First-principles data

SiGe [Pmma]
functional: DFT (PBEsol)
energy of formation: 0.0 eV per atom

caesium cadmium bromide [P6₃/mmc], shear strain of +5.4% between the [112̄0] and [11̄00] directions
functional: HSE06@PBE
theoretical band gap: 3.9 eV
observed: unstrained CsCdBr3 (P63/mmc): optical gap 4.1 eV (experimental value quoted from earlier work)

O₂SnZn [P4mm]
functional: DFT-LDA
remark: doubtful
mean electron mass: 0.33 electron masses

Si₃Sn [Fmm2], shear strain of +3.6% between the [100] and [001] directions
functional: GFN1-xTB (tight binding)
lowest optical phonon at the zone centre (negative if imaginary): 75.86 cm⁻¹